formula, space group, system, observed, theory, average volume per atom [A^3/atom]
cubic NaSbZn, "F-43m, no. 216", -, NaSbZn (P4/nmm): volume = 24.61 Å³/atom (diffraction), WC, 25
monoclinic P2PdPtSr2, "Pc, no. 7", -, -, MACE-MPA-0 (machine-learned potential), 22
orthorhombic CuSiY, "Cmcm, no. 63", -, CuSiY (P63/mmc): volume = 18.49 Å³/atom (diffraction), BEEF-vdW, 19
Hf2PtS6, P-3m1, -2% uniaxial strain along [11-20], -, HSE06+D3, 21